## orthorhombic Cs$_{5}$Cd$_{3}$Tl$_{10}$ (Amm2)
r2SCAN+rVV10 results
density: 7.54 g/cm³
energy above competing phases: 8 meV/atom
cohesive energy: 1.92 eV/atom
states at Fermi level: 0.21 per eV per atom

## cubic LaPd$_{6}$Bi (Fm$\bar{3}$m)
r²SCAN results
formation energy: -0.51 eV/atom

## tetragonal LaNiAl$_{3}$ (I4mm)
r²SCAN results
net magnetic moment: 0.00 μB/atom

## tetragonal RhNbO$_{4}$ (I4$_{1}$md), start: r²SCAN
G0W0 from r2SCAN results
least direct gap by G0W0 from r2SCAN: 1.95 eV
excess of the least direct gap over the band gap by G0W0 from r2SCAN: 0.01 eV

## tetragonal K$_{2}$CoPdF$_{6}$ (P4/mmm)
r2SCAN+U fit to orders, Monte Carlo results
Néel temperature by the fit to orders: 611 K

## tetragonal CsK$_{2}$AsO$_{4}$ (I$\bar{4}$2m)
HSE06 results
net magnetic moment: 0.00 μB/atom

## monoclinic HfO(OH)Cl (C2/m)
HSE06 results
volume: 14.5 Å³/atom

## rhombohedral LiLaTe$_{2}$ (R$\bar{3}$m)
r²SCAN results
density: 5.18 g/cm³
energy above competing phases: 23 meV/atom
cohesive energy: 4.12 eV/atom

## trigonal Ga$_{2}$HfS$_{4}$ (P3m1)
r2SCAN+rVV10 results
density: 4.78 g/cm³
energy above competing phases: 4 meV/atom
cohesive energy: 4.79 eV/atom

## Na2O2 (P-62m)
r²SCAN results
density: 2.67 g/cm³
energy above competing phases: -83 meV/atom
cohesive energy: 3.16 eV/atom
measured: density = 2.6 g/cm³ (hexagonal)

## orthorhombic GdIrBi (Pnma)
r²SCAN results
formation energy: -0.66 eV/atom

## monoclinic U$_{7}$Si$_{2}$P (Cm)
r²SCAN results
density: 14.23 g/cm³
energy above competing phases: 114 meV/atom
cohesive energy: 5.46 eV/atom
states at Fermi level: 1.07 per eV per atom

## orthorhombic Na$_{2}$NiS$_{2}$ (Cmc2$_{1}$)
r2SCAN+rVV10 results
net magnetic moment: 0.00 μB/atom

## orthorhombic Tl$_{2}$GeBr$_{4}$Cl$_{2}$ (Imm2)
HSE06 results
calculated least direct gap: 1.67 eV

## monoclinic CrFe$_{2}$Co$_{2}$B$_{5}$ (P2$_{1}$/m)
r²SCAN results
remark: the magnetic order is undecided
net magnetic moment: 0.00 μB/atom

## rhombohedral Bi$_{2}$GeTe$_{4}$ (R$\bar{3}$m)
HSE06 results
calculated band gap: 1.06 eV
measured: band gap = 0.19 eV (trigonal)

## BiCl3 (Cmcm)
r²SCAN results
volume: 26.4 Å³/atom
measured: BiCl3 (Pna21): volume = 27.58 Å³/atom (diffraction)

## OsO2 (Fm-3m)
r²SCAN results
volume: 9.4 Å³/atom
measured: OsO2 (P42/mnm): volume = 10.75 Å³/atom (diffraction)

## tetragonal Na$_{2}$HgO$_{2}$ (I4/mmm)
r²SCAN results
bulk modulus: 51 GPa

## orthorhombic Rb$_{2}$Li$_{3}$AlS$_{4}$ (C222)
PBE results
formation energy: -1.36 eV/atom

## rhombohedral Cs$_{3}$Cr$_{2}$Br$_{3}$Cl$_{6}$ (R3m)
PBE results
calculated band gap: 1.69 eV

## tetragonal mercury(II) metavanadate (HgV$_{2}$O$_{6}$) (I4$_{1}$)
PBE results
formation energy: -1.87 eV/atom

## tetragonal SrLaCuO$_{4}$ (I4mm)
HSE06 results
formation energy: -2.25 eV/atom

## tetragonal Sr$_{2}$CoFeO$_{6}$ (I4/mmm)
r²SCAN results
net magnetic moment: 0.70 μB/atom
measured: SrFe0.5Co0.5O3 (alloy, Pm-3m): saturation moment per atom = 0.6 μB

## tetragonal Sc$_{2}$MnIr$_{5}$B$_{2}$ (P4/mbm)
PBE results
net magnetic moment: 0.00 μB/atom
measured: saturation moment per atom = 0.12 μB (approximate)

## tetragonal RbCrCl$_{3}$ (I4/mcm)
r2SCAN+U+rVV10 results
density: 3.27 g/cm³
states at Fermi level: 0.028 per eV per atom

## orthorhombic Mn$_{4}$FePt (Cmmm)
r²SCAN results
net magnetic moment: 0.00 μB/atom

## HgAu2Se2 (C2/m)
r2SCAN+rVV10 results
net magnetic moment: 0.00 μB/atom

## tetragonal La$_{4}$Ce$_{3}$O$_{10}$Te$_{2}$ (I4/mmm)
PBE results
volume: 18.1 Å³/atom

## SrCaCu4S4 (P2/m)
HSE06 results
calculated least direct gap: 2.30 eV

## MnSbF8 (C2/c)
r2SCAN+U+rVV10 results
formation energy: -2.52 eV/atom

## rhombohedral RhTe$_{6}$Cl$_{3}$ (R$\bar{3}$c)
HSE06 results
calculated least direct gap: 1.84 eV